First-principles data

Q: What does rev-vdW-DF2 give for antimony selenide iodide (space group #62)?
A: The heat of formation is -0.3 eV per atom.
Experimentally, it has a formation enthalpy of -22.3 kcal/mol (vapour pressure measurement).

Task: estimate the optB86b-vdW result for hexagonal perovskite Ba5O15Ta4.
Answer: average volume per atom 14 Å^3/atom
Measurements on it find a volume of 14.23 Å³/atom (diffraction).

Task: estimate the OFR2 result for Ca2N (space group R-3m).
Answer: C33 58.9 GPa, C44 4.0 GPa and C66 39.4 GPa

Task: estimate the rVV10 result for strontianite (strontium carbonate).
Answer: heat of formation -2.4 eV per atom
In experiments on it, the formation enthalpy is -291.9 kcal/mol (strontianite, 298 K).

Q: What does PBE give for A-lanthanum sesquioxide?
A: The a-axis lattice constant is 3.940 Å and the length of lattice vector c is 6.189 Å.
Measurements on it find a = 3.938, c = 6.136 Å (hexagonal, precipitate in Ti alloy).

Q: What does r2SCAN+D4 give for potassium hexafluoroyttrate (space group #14)?
A: The heat of formation is -3.6 eV per atom.

Task: estimate the rev-vdW-DF2 result for orthorhombic lanthanum indium oxide (space group #62).
Answer: average volume per atom 14 Å^3/atom
As measured, LaInO3 (Pnma) has a volume of 13.97 Å³/atom (295 K, diffraction).

Q: What does r2SCAN+rVV10 give for perovskite KZnF3 (space group Pm-3m)?
A: The bulk elastic modulus is 88 GPa.
As measured, KZnF3 (Pm-3m) has a bulk modulus of 79.97 GPa (cubic perovskite, 295 K, adiabatic, from single-crystal elastic constants, ultrasonic pulse).

Task: estimate the r2SCAN+D3 result for olivine lithium nickel phosphate.
Answer: spin moment of nickel 1.67 Bohr magnetons
Measurements on it find an ordered moment of 2.2 μB (olivine, for Ni).

Task: estimate the revPBE result for orthorhombic lithium gallium disulfide.
Answer: heat of formation -1.0 eV per atom

Task: estimate the DD-r2SCANH with spin-orbit coupling result for Bi12GeO20 (space group I23) (on the r2SCAN structure).
Answer: theoretical bandgap 3.8 eV
In experiments on it, the optical gap is 3.0 eV (approximate absorption edge).

Task: estimate the HSE06, corrected for spin-orbit coupling result for Al2W3O12 (space group Pbcn).
Answer: theoretical Eg^dir 6.19 eV

Q: What does optB86b-vdW give for NdN (space group Fm-3m)?
A: The heat of formation is -1.6 eV per atom.
In the lab, it shows a formation enthalpy of -73 kcal/mol (NaCl type).

Q: What does PBE+U give for manganous bromide (space group #164)?
A: The average volume per atom is 33 Å^3/atom.

Q: What does rVV10 give for CoZr2 (space group #140)?
A: The a-axis lattice constant is 6.366 Å and the length of lattice vector c is 5.541 Å.
Experiment gives it a = 6.36, c = 5.514 Å (303 K, powder XRD).

Q: What does rVV10 give for CSTi2 MAX phase?
A: The sound velocity, longitudinal is 8.68 km/s, the speed of sound (shear) is 5.28 km/s and the characteristic Debye temperature Θ is 742 K.
As measured, it has a longitudinal speed of sound of 8180 m/s (polycrystal), a transverse speed of sound of 5.2 km/s (hexagonal 211 MAX phase, ceramic, 300 K, ultrasonic echo-pulse) and a Debye temperature of 765 K (hexagonal 211 MAX phase, ceramic, calorimetric, specific heat).